Computed values

Within B3LYP, CsScSe2 (R-3m) (on the lattice of CsScS2) is found to have a calculated band gap of 2.36 eV.
Within PBEsol, h-TiAl2 ((100) plane strained biaxially by -3%) (remark: without LO-TO splitting) is found to have a highest zone-center phonon frequency of 390 cm⁻¹.
Within r²SCAN, TaNbPt2Zn8 (No. 12) is found to have a mean distance from the Zn site to its 12 nearest neighbours of 2.767 Å.
Within HSE06, HfTiLi2 (P4mm) is found to have a density of states within about 0.2 eV of the Fermi level of 0.500 states/eV per atom and a mean Fermi velocity of 3.774 10⁵ m/s.
Within PBEsol, PdSi (P4/nmm) is found to have a density of states within about 0.2 eV of the Fermi level of 0.247 states/eV per atom, a mean Fermi velocity of 7.002 10⁵ m/s, a shear modulus (Hill average) of 56.02 GPa, a Young's modulus (Hill average) of 151.9 GPa, an elastic constant C11 of 193.9 GPa and an elastic constant C12 of 175.0 GPa.
ordered GaP0.4As0.6 (No. 44) was studied in r²SCAN0, where its calculated band gap equals 2.70 eV. In the lab, GaP0.4As0.6 (alloy, F-43m) shows a band gap of 1.91 eV (300 K).
RuCu2Al2 (No. 8) was studied in r²SCAN, where its density of states within about 0.2 eV of the Fermi level equals 0.292 states/eV per atom, its Drude plasma energy (mean over directions) equals 3.285 eV and its resistivity times mean free path, ρλ (mean over directions) equals 21.03 10⁻¹⁶ Ω m².
Within LDA, ScTaO4 (No. 88) is found to have a hole mass (harmonic mean over directions) of 1.497 m_e.
A15 Fe ((001) plane strained biaxially by -1.2%) was studied in PBEsol+SOC (remark: doubtful: the result may owe much to the strain of another method's geometry), where its largest spin moment on one atom equals 2.283 μB. In experiments on unstrained Fe (γ (fcc), Fm-3m), the ordered moment is 0.7 μB (for Fe, approximate, metastable γ-Fe at low temperature).
Within HSE06, CdZn4S3Te2 (No. 160) ((11-20) plane strained biaxially by +0.75%) is found to have a lowest optical phonon at the zone centre (negative if imaginary) of 30.03 cm⁻¹.
Within r²SCAN, BeZnTe2 (No. 156) ((0001) plane strained biaxially by -2.25%) is found to have a calculated smallest direct gap of 2.373 eV.
NiGaAs (F-43m) was studied in PBEsol, where its volume equals 15.1 Å³ per atom.
Within r²SCAN+D3(BJ), In4BiSb3 (I4mm) (remark: without LO-TO splitting) is found to have a highest zone-center phonon frequency of 157 cm⁻¹.
AgInGa2 (No. 25) (fixed AgInSn2 cell) was studied in v2-sregTM (remark: doubtful), where its density of states within about 0.2 eV of the Fermi level equals 0.527 states/eV per atom and its mean Fermi velocity equals 7.086 10⁵ m/s.
beta-Mg2P2O7 (No. 12) was studied in HSE06, where its calculated smallest direct gap equals 7.762 eV.
K4Na2Li2Te3Se (No. 42) was studied in r²SCAN+D4 (remark: doubtful: it includes the strain energy of another functional's geometry), where its energy of mixing from K2NaLiTe2 and K2NaLiSe2 in the P-4m2 structure equals 8.238 meV/atom.
Within MGGAC, AuInAt4 (No. 82) (fixed AgInAt4 cell) is found to have a calculated smallest direct gap of 1.840 eV.
Within HSE06, LaPbO (P4/nmm) is found to have a calculated band gap of 0.00 eV.
CaY3Pt4Mg2 (C2) was studied in GAM, where its volume equals 22.7 Å³ per atom.
Within LDA, ZrInSi2 (No. 123) is found to have a calculated band gap of 0.00 eV.
TiIrRhSn (No. 119) was studied in HSE06, where its calculated band gap equals 0.00 eV.
NaAgCdSnS4 (No. 82) was studied in PBEsol, where its mean electron effective mass equals 0.17 electron masses.
ZrHf2S2Se4 (No. 12) was studied in BEEF-vdW, where its calculated smallest direct gap equals 0.778 eV.
YAu2Mg2 (I4/mmm) (on the lattice of YAu2Al2) was studied in PBEsol, where its resistivity from phonons at 300 K (in the basal plane) equals 19.30 μΩ cm, its resistivity from phonons at 300 K (along c) equals 20.17 μΩ cm, its electron-phonon coupling constant λ equals 0.596 and its electrons' mean free path at 300 K equals 5.320 nm.